Calculated properties

Formula	Space group	Method	Result	experiment
monoclinic Dy$_{2}$O$_{3}$	C2/m	r²SCAN	bulk modulus B 161 GPa	Dy2O3 (Ia-3): bulk modulus = 144 GPa (powder, sonic resonance)
BaRuPoO$_{6}$	P312	r²SCAN	size of the spin moment per ruthenium atom with spin-orbit interaction included 1.31 μ_B	-